When ordered GeTe$_{0.25}$Se$_{0.75}$ in R3m, no. 160 is calculated with DFT-PBEsol, the compression modulus is 45 GPa. As measured, GeTe0.25Se0.75 (alloy, P63mc) has a bulk modulus of 20 GPa (synchrotron powder XRD in a diamond anvil cell).
When WMo in C2/m is calculated with DFT-PBEsol, the density of states within about 0.4 eV of the Fermi energy is 0.566 states/eV per atom.
We ran DFT-PBE on the neutral point defect $\mathrm{V_{Cd}}$ (site 2 of 2) in ordered Cd$_{0.25}$Zn$_{0.75}$O in P3m1, no. 156 (48-atom host supercell, chemical potentials taken from the elemental phases) and found that its formation energy is 4.33 eV.
We ran DFT (r2SCAN) on ordered AlAs$_{0.75}$Sb$_{0.25}$ in Pmm2, no. 25 and found that its cell volume per atom is 24.4 Å^3/atom.
When NiFe in R-3m is calculated with DFT-PBE, the density of states within about 0.2 eV of the Fermi energy is 0.897 states/eV per atom, the mean Fermi speed is 3.520 10⁵ m/s, the DOS spin polarization near E$_{F}$ is -61.79 % and the largest on-site spin moment is 2.593 μB. Experiment gives NiFe (alloy, Fm-3m) an ordered moment of 2.6 μB (for Fe, neutron diffuse scattering).
We ran r²SCAN+D4 on the neutral point defect $\mathrm{In_{Al}}$ (next to 2 As, 2 P and 2 Sb) in Al$_{3}$InPAs$_{2}$Sb in Amm2, no. 38 (32-atom simulation cell) and found that its density of states within about 0.4 eV of the Fermi energy is 0.343 states/eV per atom.
When the (11$\bar{2}$0) facet of In$_{3}$Al$_{2}$P$_{3}$As$_{2}$ in R3m, no. 160 (6.1 Å thick film) is calculated with DFT-PBEsol, the surface energy σ is 0.71 J/m^2.
When La2Co3 in Cmce is calculated with DFT-PBEsol, the magnetic moment is 0.34 μB/atom.
We ran DFT (r2SCAN) on Na$_{4}$Br$_{3}$F in Pm$\bar{3}$m, no. 221 and found that its m$_{h}$* (harmonic average over directions) is 1.450 m_e.
When Pb substituting for In (site 1 of 2) in In2Ga2AlP5 in Cm (1 in 6) is calculated with DFT-PBEsol (remark: doubtful), the net μ$_{spin}$ per cell is 0.257 μB and the largest on-site spin moment is 0.035 μB.
We ran MACE-MPA-0 (machine-learned potential) on the neutral point defect $\mathrm{V_{Nb}}$ (next to 6 S) in NbSSe in P$\bar{6}$m2, no. 187 (24-atom host supercell, chemical potentials taken from the elemental phases) (remark: doubtful: it includes the strain energy of another functional's geometry) and found that its formation energy is 5.34 eV.
We ran DFT (LDA) on the (110) facet of skutterudite RhSb$_{3}$ (16.3 Å thick film) and found that its vacuum work function is 4.77 eV.
When CdZnSSe in Pmm2 is calculated with DFT (r2SCAN), the calculated maximum gap around the Fermi energy is 1.371 eV and the calculated occupied-unoccupied gap is 1.371 eV. As measured, Cd0.5Zn0.5S0.5Se0.5 (wurtzite, P63mc) has a band gap of 2.45 eV (film, 300 K, optical transmission).
We ran AM05 on the (110) facet of lanthanum boride (LaB$_{6}$) in Pm$\bar{3}$m, no. 221 (5.8 Å thick film) and found that its vacuum work function is 4.77 eV. In experiments on it, the work function is 2.65 eV (single crystal, (110) face, 300 K, field-emission retarding potential).
When a (001)-oriented slab of nickel germanide (NiGe) (~9 Å thick) is calculated with DFT-PBEsol, the vacuum work function is 4.56 eV.
We ran DFT-PBEsol on a 2D sheet of Bi$_{3}$SbS$_{6}$ (remark: doubtful) and found that its IP is 6.14 eV.